{"formula": "rhombohedral Bi3ScO6", "sg": "R3, No. 146", "xc": "MACE-MPA-0+D3(BJ) (machine-learned potential)", "enthalpy of formation [eV/atom]": -1.99}
{"formula": "TiWO5", "sg": "Pmn21", "xc": "HSEsol", "computed E_gap [eV]": 2.40}
{"formula": "trigonal ordered Ge0.75Si0.25", "sg": "P3m1, No. 156", "case": "-2.25% biaxial strain in the (0001) plane", "xc": "DFT-PBEsol", "remark": "doubtful", "E_strain [meV/atom]": 13.76}
{"formula": "tetragonal ordered Cs0.6K0.4Cl", "sg": "P4/mmm, No. 123", "case": "on the lattice of Cs3Rb2Cl5", "xc": "HSE06@PBE", "computed min. direct gap [eV]": 6.009}
{"formula": "hexagonal TiSe (titanium monoselenide)", "sg": "P6_3/mmc, No. 194", "xc": "DFT-PBEsol", "mean density of states in a window of roughly ±0.2 eV centred on EF [states/eV per atom]": 0.582}
{"formula": "orthorhombic PdCo3", "sg": "Imm2, No. 44", "case": "-1% uniaxial strain along [100]", "xc": "DFT-PBEsol", "net spin moment [Bohr magnetons per atom]": 1.36}
{"formula": "orthorhombic HgGeSe2", "sg": "Pmn2_1, No. 31", "case": "+1.2% biaxial strain in the (001) plane", "xc": "PW91", "remark": "doubtful: the k-points may have missed a band edge, or a crossing of bands", "computed E_gap [eV]": 0.49}
{"formula": "orthorhombic ordered Ta0.25Nb0.75N", "sg": "Pmm2, No. 25", "case": "-1% biaxial strain in the (001) plane", "xc": "AM05", "mean density of states in a window of roughly ±0.2 eV centred on EF [states/eV per atom]": 0.195}
{"formula": "La2TiFeO6", "sg": "P4/mmm", "xc": "DFT-PBEsol", "net spin moment [Bohr magnetons per atom]": 0.16}
{"formula": "monoclinic FeCuNa2F6", "sg": "P2_1/c, No. 14", "xc": "DFT (r2SCAN)", "maximum local spin moment [μ_B]": 3.930}
{"formula": "monoclinic hafnia", "sg": "P2_1/c, No. 14", "xc": "DFT-PBEsol", "minimum pair distance r_min around Hf sites [Å]": 2.039}
{"formula": "hexagonal boron nitride", "case": "-1% biaxial strain in the (0001) plane", "xc": "rev-vdW-DF2", "remark": "doubtful", "hole conductivity effective mass (directional harmonic mean) [m_0]": 1.134}
{"formula": "Zn2SSe", "sg": "P3m1", "xc": "SevenNet-0 (machine-learned potential)", "mean atomic volume [Å³ per atom]": 21.9}
{"formula": "Hg5Se2Te3", "sg": "R3m", "case": "+1% biaxial strain in the (001) plane", "xc": "SevenNet-l3i5 (machine-learned potential)", "mean atomic volume [Å³ per atom]": 35.0}
{"formula": "LiPtCd2", "sg": "Fm-3m", "xc": "PET-OMAD-S (machine-learned potential)", "isotropic shear modulus μ (Hill approximation) [GPa]": 22.77, "Young's modulus (Voigt–Reuss–Hill average) [GPa]": 63.23, "elastic stiffness constant C11 [GPa]": 100.7, "elastic stiffness constant C12 [GPa]": 91.37, "elastic stiffness constant C44 [GPa]": 55.58, "polycrystalline Poisson's ratio ν (Hill average)": 0.388}
{"formula": "cubic Co8Ca3Sb4", "sg": "Fm-3m, No. 225", "xc": "DFT-PBE", "cell parameter a [Å]": 12.68}
{"formula": "GaAlAsP", "sg": "Cm", "case": "+3% uniaxial strain along [100], other dimensions held", "xc": "DFT-PBEsol", "remark": "doubtful", "conduction-band effective mass [m_0]": 0.13}
{"formula": "monoclinic ordered GaSbSe0.5Te2.5", "sg": "Pm, No. 6", "xc": "PBE+D3(BJ)", "mean density of states in a window of roughly ±0.2 eV centred on EF [states/eV per atom]": 0.320}
{"formula": "monoclinic ordered In0.5Ga0.5N", "sg": "Cm, No. 8", "case": "+1.5% uniaxial strain along [010]", "xc": "HSE06@PBE", "computed min. direct gap [eV]": 1.338, "measured": "In0.5Ga0.5N (alloy, wurtzite, P63mc): band gap 1.75 eV (film, 295 K, optical absorption)"}
{"formula": "γ-TiCu", "sg": "P4/nmm", "xc": "PET-OMat-S (machine-learned potential)", "wavenumber of the lowest-lying optical phonon at the Brillouin zone centre (negative if imaginary) [cm⁻¹]": 173.3}
{"formula": "cubic MgLa", "sg": "Pm-3m, No. 221", "case": "on the lattice of LaHg", "xc": "DFT-PBEsol", "computed E_gap [eV]": 0.00, "measured": "unstrained MgLa (Pm-3m): band gap 0 eV (a metal, no gap)"}
{"formula": "tetragonal ordered In0.5Ga0.5Se", "sg": "P4/mmm, No. 123", "xc": "r2SCAN+D3(BJ)", "computed E_gap [eV]": 0.00}
{"formula": "beta-quartz silica", "case": "-1.2% biaxial strain in the (0001) plane", "xc": "DFT (r2SCAN)", "conduction-band effective mass [m_0]": 0.52, "measured": "SiO2 (amorphous): electron mass 0.5 m_e (film, tunnelling effective mass, thermally grown thin oxide, Fowler-Nordheim tunnelling)"}
{"formula": "hexagonal ordered Si0.5Ge0.5", "sg": "P6_3/mmc, No. 194", "xc": "WC", "remark": "doubtful: it includes the strain energy of another functional's geometry", "energy per atom referenced to the P3m1 structure [meV/atom]": 274.4}
{"formula": "rhombohedral ordered In1.5Ga0.5O3", "sg": "R3, No. 146", "xc": "MACE-MPA-0+D3(BJ) (machine-learned potential)", "mean atomic volume [Å³ per atom]": 12.1}
{"formula": "monoclinic ordered Hf0.25Zr0.75O2", "sg": "C2/m, No. 12", "case": "-4.5% uniaxial strain along [010], other dimensions held", "xc": "DFT-PBE", "computed min. direct gap [eV]": 3.651}
{"formula": "HfNiSi2", "sg": "P4/mmm", "xc": "DFT-PBE", "mean density of states in a window of roughly ±0.2 eV centred on EF [states/eV per atom]": 0.455, "average Fermi velocity [10⁵ m/s]": 5.180}
{"formula": "Li2AuSb", "sg": "F-43m", "case": "+1.6% uniaxial strain along [111]", "xc": "revPBE", "computed E_gap [eV]": 0.00}
{"formula": "ordered GeS0.5Se0.5", "case": "2D sheet, +2% biaxial strain in its plane", "xc": "DFT-PBE", "remark": "doubtful: it relaxed to a cell whose proportions differ from the given one's by over 8%", "ionization energy [eV]": 5.28}
{"formula": "monoclinic VPO5 (vanadyl phosphate)", "sg": "C2/m, No. 12", "xc": "hybrid DFT (HSE06)", "computed min. direct gap [eV]": 3.561}
{"formula": "cubic perovskite PZO", "xc": "DFT-PBEsol", "mean atomic volume [Å³ per atom]": 14.1, "measured": "PbZrO3 (Pbam): volume 14.25 Å³/atom (300 K, diffraction)"}
{"formula": "Ga", "sg": "Cmce", "case": "-2.4% biaxial strain in the (001) plane", "xc": "DFT-PBEsol", "mean density of states in a window of roughly ±0.2 eV centred on EF [states/eV per atom]": 0.200, "E_strain [meV/atom]": 8.781, "mean biaxial stress (tension positive) [GPa]": -3.096}